Simulation summary

With an optimally tuned hybrid (PBE-based, with a spin-orbit correction), we obtain for LiLa<sub>2</sub>AsO<sub>6</sub> (No. 148) a calculated excess of the least direct gap over the band gap, by the optimally tuned hybrid of 0.22 eV.
Measurements on LiIrF6 (R-3) find a volume of 12.60 Å³/atom (diffraction). Calculations on LiIrF<sub>6</sub> (lithium iridium fluoride) (No. 148) with GGA-PBE yield a volume of 14.1 Å³/atom.
Calculations on Li<sub>2</sub>ZnO<sub>2</sub> (lithium zinc oxide) (No. 11) with TASK yield a calculated band gap of 3.83 eV.
Calculations on SmCrTeO<sub>6</sub> (No. 163) with HSE yield a formation energy of -2.21 eV/atom.
In the lab, SbSeI (Pnma) shows a density of 5.88 g/cm³ (298 K, X-ray). Calculations on SbSeI (No. 62) with r²SCAN yield a density of 5.03 g/cm³, an energy above competing phases of 12 meV/atom and a cohesive energy of 2.46 eV/atom.
With r²SCAN, we obtain for YPt3B (P-6m2) a density of 14.38 g/cm³, a cohesive energy of 6.34 eV/atom and a states at Fermi level of 0.30 per eV per atom.
Measurements on MgCuSn (F-43m) find a volume of 20.09 Å³/atom (diffraction). Calculations on MgCuSn (F-43m) with r²SCAN yield a volume of 19.6 Å³/atom.
Calculations on MnO (manganese oxide) (No. 187) (start: HSE06) with DFT (HSE06) yield a band gap of the HSE06 run from which G0W0 starts of 2.93 eV.
With r²SCAN, we obtain for NaMn<sub>3</sub>AsTe<sub>2</sub> (No. 11) a formation energy of -0.65 eV/atom.
In experiments on LaLuO3 (Pnma), the optical gap is 5.6 eV (perovskite). Calculations on perovskite LaLuO<sub>3</sub> with r2SCANh yield a calculated least direct gap of 5.91 eV, a density of 8.23 g/cm³ and an energy above competing phases of -12 meV/atom.
Calculations on Hf<sub>3</sub>Ta<sub>2</sub>O<sub>11</sub> (hafnium tantalum oxide) (No. 52) with HSE yield a calculated band gap of 4.85 eV.
Calculations on intermetallic Ba<sub>3</sub>Ir<sub>4</sub>Hg<sub>4</sub> (No. 217) with r²SCAN yield a volume of 26.0 Å³/atom.